Simulation summary

Task: estimate the r2SCAN meta-GGA result for K3BrI2 in #44.
Answer: CBM effective mass 0.47 m_e

Task: estimate the PET-OMAD-S (machine-learned potential) result for LiBa2AgAs2 in #187.
Answer: softest optical mode frequency at q = 0 (negative if unstable) 64.97 cm⁻¹

Task: estimate the r2SCAN meta-GGA result for LaYPt4Ni6 in #71 (spin-unpolarized).
Answer: calculated band gap Eg 0.00 eV

Q: What does HSE06 hybrid DFT give for Sc2Ge2O7 in #96?
A: The calculated minimum direct band gap is 5.952 eV.

Q: What does PBE0-1/3 give for La2Te2S in R-3m (+1.5% biaxial strain in the (0001) plane)?
A: The calculated band gap Eg is 2.90 eV.

Task: estimate the MACE-MPA-0+D3(BJ) (machine-learned potential) result for SrCaBi4O8 in Cm (remark: without LO-TO splitting).
Answer: maximum zone-center phonon frequency (no LO-TO splitting) 652 cm⁻¹

Q: What does WC give for TaCo in #51?
A: The mean atomic volume is 13.7 A^3/atom.

Task: estimate the r2SCAN meta-GGA result for Mo4Co3Cu3 in P3m1.
Answer: volumetric mass density 9.320 g/cm^3, mean nearest-neighbour (NN) spacing 2.576 angstrom, unit-cell edge length a 2.659 angstrom, lattice parameter c 21.85 angstrom and mean distance d_avg of the 12 nearest atoms from the Cu site 2.634 angstrom

Q: What does DFT (PBEsol) give for ZrIrCuAl in #216?
A: The mean atomic volume is 15.3 A^3/atom.

Q: What does DFT (PBEsol) give for MnNi5Ga6 in #71 ((001) in-plane biaxial strain of +1%) (remark: not the ground state)?
A: The calculated band gap Eg is 0.00 eV.

Task: estimate the HISS+SOC result for ordered LaCuAl0.5Ga2.5 in #38.
Answer: calculated band gap Eg 0.00 eV

Q: What does MGGAC give for Co6RuNi in #25?
A: The density of states N(E) averaged over approximately EF ± 0.2 eV is 0.824 states/eV per atom, the spin polarisation near the Fermi level is -53.42 % and the largest single-site spin moment (m_max) is 1.964 Bohr magnetons.

Q: What does DFT (PBEsol) give for MnAu5 in #38?
A: The volumetric mass density is 17.33 g/cm^3, the mean nearest-neighbour (NN) spacing is 2.819 angstrom, the unit-cell edge length a is 4.720 angstrom, the cell length b is 8.534 angstrom, the lattice parameter c is 4.948 angstrom and the mean distance d_avg of the 12 nearest atoms from the Au site is 2.866 angstrom.

Q: What does DFT (PBEsol) give for W2RuCo5 in #38?
A: The calculated band gap Eg is 0.00 eV.

Q: What does DSH give for FrRb2NbTe4 in #121?
A: The calculated minimum direct band gap is 2.564 eV.

Q: What does PET-OMAD-S (machine-learned potential) give for In5NP2As2 in #160 (remark: without LO-TO splitting)?
A: The maximum zone-center phonon frequency (no LO-TO splitting) is 499 cm⁻¹.

Q: What does DFT-LDA give for Nb2N in #141?
A: The mean atomic volume is 12.8 A^3/atom.

Q: What does HSE06@PBE give for In2AlP3 in #44?
A: The calculated minimum direct band gap is 2.080 eV.

Task: estimate the DFT (PBEsol) result for Y2TaN3O in #71.
Answer: ΔHf -1.81 eV/atom

Q: What does r2SCAN meta-GGA give for PbSnO3 in #148 (pressurized to 6 GPa)?
A: The enthalpy relative to the Fd-3m phase is -114.8 meV per atom.

Task: estimate the MN12-L result for Pt2Cu3Au3 in #10.
Answer: density of states N(E) averaged over approximately EF ± 0.2 eV 0.380 states/eV per atom

Q: What does MS-B86bl give for Sr2PtIn3Ga4 in P-4m2 (remark: doubtful)?
A: The density of states N(E) averaged over approximately EF ± 0.2 eV is 0.334 states/eV per atom.

Task: estimate the r2SCAN meta-GGA result for Sc2MnCuGe4 in Amm2.
Answer: net spin moment 0.28 μ_B/atom

Task: estimate the OFR2 result for LuVO3 perovskite (pressurized to 10 GPa).
Answer: density of states N(E) averaged over approximately EF ± 0.4 eV 0.399 states/eV per atom, spin polarisation near the Fermi level 99.92 % and largest single-site spin moment (m_max) 1.792 Bohr magnetons
In experiments on LuVO3 (Pnma) at ambient pressure, the ordered moment is 1.2 μB (single crystal, for V, single-crystal neutron diffraction and spherical neutron polarimetry).

Task: estimate the r2SCAN meta-GGA result for VFeCoGa in #93 (remark: doubtful: the cells may be in different spin or electronic states, so their differences needn't come from the stated change).
Answer: net spin moment 0.49 μ_B/atom

Task: estimate the OFR2 result for Au2SnSb in #187.
Answer: mean atomic volume 23.0 A^3/atom

Task: estimate the PET-OMat-S (machine-learned potential) result for La3GeN in Pm-3m.
Answer: aggregate compressional wave velocity VP 4.366 km s⁻¹, transverse wave speed cT in a polycrystalline solid 2.486 km s⁻¹ and θD from elastic constants 279.8 K

Task: estimate the HSE06 hybrid DFT result for RuCuCo2Al4 in I4/mmm.
Answer: c33 278.5 GPa, c44 134.6 GPa, ν_VRH 0.234, aggregate compressional wave velocity VP 7.209 km s⁻¹, transverse wave speed cT in a polycrystalline solid 4.245 km s⁻¹ and θD from elastic constants 609.9 K

Task: estimate the r2SCAN meta-GGA result for MgZrAg in #129.
Answer: c33 94.44 GPa, c44 64.73 GPa, ν_VRH 0.265, aggregate compressional wave velocity VP 4.610 km s⁻¹, transverse wave speed cT in a polycrystalline solid 2.608 km s⁻¹ and θD from elastic constants 316.1 K

Task: estimate the rVV10 result for HfGeSn2Se8 in #2 (cell parameters taken from HfZrSn2Se8).
Answer: density of states N(E) averaged over approximately EF ± 0.4 eV 0.551 states/eV per atom

Task: estimate the PBEsol+SOC result for cubic Laves phase TaCo2.
Answer: net spin moment 0.22 μ_B/atom

Task: estimate the r2SCAN meta-GGA result for Ti2CoNiGe2 in Pmc21 (on the lattice of Ti2CoIrGe2).
Answer: mean nearest-neighbour (NN) spacing 2.479 angstrom and mean distance d_avg of the 12 nearest atoms from the Ni site 2.706 angstrom